First-principles data

In experiments on MnZn (Pm-3m), the volume is 14.47 Å³/atom (diffraction).
Q: What does r²SCAN give for B2 MnZn (space group #221)?
A: The volume is 14.1 Å³ per atom.

Q: What does r²SCAN give for orthorhombic tantalum tungsten silicide TaWSi (space group #62)?
A: The calculated band gap is 0.00 eV.

Task: estimate the r2SCAN0 result for Ba23Sr8ScO32 (space group P4/mmm).
Answer: volume 19.7 Å³ per atom

Q: What does RPBE give for a (111)-oriented orthorhombic nickel germanide NiGe₂ surface (space group #64) (spin polarization neglected)?
A: The surface energy is 0.55 J/m².

Q: What does DD-r2SCANH give for monoclinic thallium samarium tungsten oxide TlSmW₂O₈ (space group #15) (remark: 4f levels left out)?
A: The excess of the least direct gap over the band gap by DD-r2SCANH is 0.10 eV.

Task: estimate the r2SCAN+rVV10 result for tetragonal CuIn₃As₂Se₂ (space group #115) (face: (1 1 4)).
Answer: share of the equilibrium shape on {114} 32 %

Q: What does r²SCAN give for a (202̄5)-oriented Mo₆Fe₇ mu phase surface?
A: The surface energy is 2.75 J/m².

Q: What does PET-MAD, in a cluster expansion on structures that the potential relaxed and DFT didn't give for ZrAsTe (space group Immm) (pair: As Te) (remark: or higher)?
A: The temperature of full disorder by a learned potential's cluster expansion is 4000 K.